DFT results

In the lab, unstrained RuB2 (Pmmn) shows a volume of 8.97 Å³/atom (diffraction).
Q: What does r2SCAN+SOC give for orthorhombic RuB2 (ε_biax = -1% in the (100) plane)?
A: The volume is 8.9 A^3/atom.

Q: What does AM05 give for Y2ScIn2 (Immm) (remark: doubtful: it includes the strain energy of another functional's geometry)?
A: The ΔHf is -0.40 eV atom⁻¹.

Task: estimate the HISS result for TiMoN2 (Amm2).
Answer: computed bandgap 0.00 eV

Task: estimate the LDA result for K2VBr3F (Immm) (remark: not the ground state).
Answer: D(E) averaged from about 0.2 eV below to about 0.2 eV above EF 0.336 states/eV per atom, electron spin polarization in an energy window around EF 100 % and largest local spin magnetic moment μ_spin 3.041 μ_B

Q: What does GGA-PBEsol give for ZrTi3Ag4 (P4mm)?
A: The volume is 17.2 A^3/atom.

Q: What does GGA-PBEsol give for Sn2Se5 (C2/m)?
A: The volume is 27.7 A^3/atom.

Task: estimate the WC result for ZrMn2 (I4/mmm).
Answer: D(E) averaged from about 0.2 eV below to about 0.2 eV above EF 1.133 states/eV per atom and mean Fermi velocity ⟨vF⟩ 3.085 10⁵ m/s

Task: estimate the r²SCAN result for SrMg2P2 (P-3m1).
Answer: volume 23.2 A^3/atom

Q: What does HSE give for PbCdSn2Te4 (P2/m)?
A: The volume is 31.6 A^3/atom.

Q: What does GGA-PBEsol give for Sr3Ti2SnO9 (P-3m1) (-3.6% uniaxial strain along [11-20], other dimensions held)?
A: The strain energy per atom is 16.75 meV per atom and the uniaxial stress σ (positive in tension) is -12.56 GPa.

Experiment gives unstrained MgS (Fm-3m) a highest zone-centre phonon of 240 cm⁻¹ (infrared spectroscopy).
Q: What does r²SCAN give for MgS (P42/mnm) (ε_biax = +1% in the (110) plane) (remark: without LO-TO splitting)?
A: The maximum zone-center phonon frequency (no LO-TO splitting) is 363 1/cm.

Task: estimate the GGA-PBEsol result for LaCu2AsP (I4mm).
Answer: ΔHf -0.75 eV atom⁻¹

Task: estimate the PET-OMAD-S (machine-learned potential) result for Mg3BN3 (P4/mmm) (+2% uniaxial strain along [001]).
Answer: lowest q = 0 optical phonon frequency ν_opt (minus sign if imaginary) 166.6 1/cm

Task: estimate the r2SCAN+D3(BJ) result for Pt3Sn2S2 (R-3m).
Answer: ΔHf -0.42 eV atom⁻¹

Task: estimate the PBEsol+D3 result for rock-salt SrO (Fm-3m) (+1.2% biaxial strain in the (110) plane).
Answer: strain energy per atom 2.992 meV per atom and mean in-plane stress σ∥ (positive = tensile) 2.365 GPa

Measurements on MoSSe (P3m1) find a highest zone-centre phonon of 442 cm⁻¹ (film, 1 layer, 10 K, Raman).
Q: What does GFN1-xTB (tight binding) give for 3R-MoSSe (R3m) (remark: doubtful: it relaxed to a cell whose proportions differ from the given one's by over 8%; without LO-TO splitting)?
A: The maximum zone-center phonon frequency (no LO-TO splitting) is 361 1/cm.